First-principles data

EuK2SiSe5 [P21/c] by revPBE+D3 (remark: in its own antiferromagnetic order) -> net magnetic moment μ 0.00 μ_B/atom
rubidium copper vanadium sulfide Rb2CuVS4 [Fddd] by r2SCAN+rVV10 -> lattice parameter a 5.405 Å, unit-cell parameter b 13.221 Å, unit cell dimension c 23.186 Å; vs experiment: a = 5.448, b = 13.31, c = 23.431 Å (293 K, diffraction, on the paper's own axes)
Yb3K6P5S20 [C2/c] by PBEsol -> lattice parameter a 27.111 Å, unit-cell parameter b 12.559 Å, unit cell dimension c 25.168 Å, β angle 118.02 degrees
AuCu3-type Pd3La by revPBE+D3 -> atomic volume 17.7 Å³/atom; vs experiment: volume 18.89 Å³/atom (diffraction)
cervantite (antimony tetroxide) by HSEsol -> atomic volume 12.7 Å³/atom; vs experiment: volume 12.83 Å³/atom (diffraction)
gallium nitride by vdW-DF2 -> formation energy per atom -0.35 eV/atom; vs experiment: formation enthalpy -160 kJ/mol
7M-calcium pyrotantalate by r2SCAN+rVV10 -> cohesion energy 7.09 eV/atom
rock-salt lithium bromide by revPBE -> TO phonon wavenumber at the Brillouin zone centre 113 1/cm; vs experiment: zone-centre TO phonon 170.9 cm⁻¹ (300 K)